Calculated properties

compound & space group & measured & theory & remark & result \\
\hline
Ba$_{3}$In$_{2}$TeO$_{9}$ & #71 & - & r2SCAN & - & energy above the convex hull 0.0 meV atom⁻¹; cohesive energy (E$_{coh}$) 4.87 eV per atom; ρ 6.96 g/cc; SOC-corrected formation energy -2.279 eV per atom \\
LiTl2PaTe4 & P2/m & - & r2SCAN+rVV10 & - & VB1–VB2 splitting 0.48 eV \\
Li$_{4}$MgGe$_{2}$S$_{7}$ & #9 & - & r2SCAN & - & cell volume per atom 20.6 Å³/atom \\
SrCaAsCl & #160 & - & r2SCAN+rVV10 & - & cell volume per atom 28.4 Å³/atom \\
HfCoZn & #63 & - & r2SCAN & - & formation energy per atom -0.31 eV per atom \\
hcp Mg & - & longitudinal speed of sound 5.8 km/s (isotropic material), transverse speed of sound 3.05 km/s (polycrystal, 295 K), mean speed of sound 3.409 km/s (Debye average of CRC Handbook measured speeds), Debye temperature 330 K (hexagonal) & r2SCAN & metallic, and in good metals electrons carry most of the heat & electronic thermal conductivity from the Wiedemann–Franz law at 300 K 180 W/m-K; ratio of bulk modulus to shear modulus 1.79; longitudinal wave speed c$_{L}$ 6.24 km s⁻¹; transverse sound velocity 3.53 km s⁻¹; mean sound speed 3.93 km s⁻¹; Debye temperature (Θ$_{D}$) 414 K; minimum lattice thermal conductivity κ$_{min}$ 0.93 W/m-K \\
Pa$_{2}$AmO$_{6}$ & #164 & - & r2SCAN & - & Pa-projected spin moment magnitude from a calculation with spin-orbit coupling 0.05 Bohr magnetons; Am-projected spin moment magnitude from a calculation with spin-orbit coupling 5.44 Bohr magnetons \\
HfTiInN & P-3m1 & - & r2SCAN & - & colour parameter L* 79; CIELAB a* (+ red, − green) -1; b* value 3; C*$_{ab}$ 3 \\
Ba2PtHfO6 & Fm-3m & - & r2SCAN & - & bandgap (r2SCAN, SOC not included) 2.11 eV \\
Mn & Cmcm & - & r2SCAN+SOC & - & magneto-crystalline anisotropy energy density K$_{MCA}$ 0.97 MJ/m³; MAE 0.089 meV per magnetic atom \\
Ca2(PO4)Br & Pbcm & - & r2SCAN+SOC & - & spin-splitting energy ΔE (VB) 0.00 meV; coefficient α of the SOC-induced valence-band spin splitting 0.00 eV Å; conduction-band spin splitting 0.00 meV; conduction-band spin-splitting constant α 0.00 eV Å \\
GaSeBr$_{7}$ & #7 & - & r2SCAN+rVV10 shifted to the HSE06 gap & - & direct absorption onset at α = 1 μm⁻¹ 3.18 eV; calculated absorption edge offset above E$_{g}$ 0.05 eV; direct absorption onset at α = 10 μm⁻¹ 3.24 eV; linear absorption coefficient (direct transitions, 589 nm) 0.00 per μm; ideal PCE at 0.5 μm absorber thickness (direct transitions only) 2.9 % \\
BaCa2MgCu & P4/mmm & - & r2SCAN & - & cell volume per atom 34.3 Å³/atom \\
SrCo2V2O8 & I41cd & - & r2SCAN+U & - & effective mass of electrons in the (001) plane 7.4 mₑ; electron effective mass m$_{e}$* along the c direction 13 mₑ \\
La$_{3}$Zn$_{2}$In$_{2}$ & #12 & - & r2SCAN & - & number of 5d electrons per lanthanum atom in filled states 2.3; lanthanum 5d band centre (filled states only, Fermi level at zero) -1.48 eV; number of 4f electrons per lanthanum atom in filled states 0.1; lanthanum 4f band centre (filled states only, Fermi level at zero) -1.03 eV; number of 3d electrons per zinc atom in filled states 9.9; zinc 3d band centre (filled states only, Fermi level at zero) -7.30 eV \\
KVBr$_{4}$ & #2 & - & r2SCAN+U+rVV10 & - & magnetization 0.13 T \\